r²SCAN+rVV10 run on KYGa2I6 [R3] finished: V/N = 41.4 Å^3/atom
r²SCAN+rVV10 run on K3Y2ScSe6 [C2/m] finished: V/N = 27.6 Å^3/atom
r²SCAN run on Mg₄Zn₂In [R3̄m, #166] finished: V/N = 20.7 Å^3/atom
r²SCAN+U run on Ca₃FeAlHf₂SiO₁₂ [I4̄2d, #122] finished: V/N = 12.2 Å^3/atom
r²SCAN+rVV10 run on (C4H6O2N2)(C2H2O4)·2H2O [P-1] finished: V/N = 8.5 Å^3/atom [lab value: volume 8.99 Å³/atom (120 K, diffraction)]
r²SCAN+rVV10 run on C₁₀H₁₂N₆O [C2/c, #15] finished: V/N = 10.0 Å^3/atom
r²SCAN run on RhIn₈Bi₂ [Cm, #8] finished: V/N = 26.3 Å^3/atom
r²SCAN+U run on Pb₇Fe₇F₃₄ [P1̄, #2] finished: V/N = 14.2 Å^3/atom [lab value: Pb7Fe7F34 (C2/m): volume 14.24 Å³/atom (diffraction)]
r²SCAN run on K3Ca2RhO6 [C2/m] finished: V/N = 14.6 Å^3/atom
r²SCAN run on Ni₃Pt₂ [P2₁/m, #11] finished: V/N = 12.9 Å^3/atom
r²SCAN run on AuSc₄N₃ [P6₃/mmc, #194] finished: V/N = 13.5 Å^3/atom
r²SCAN run on TbPdSb [P6₃/mmc, #194] finished: V/N = 22.9 Å^3/atom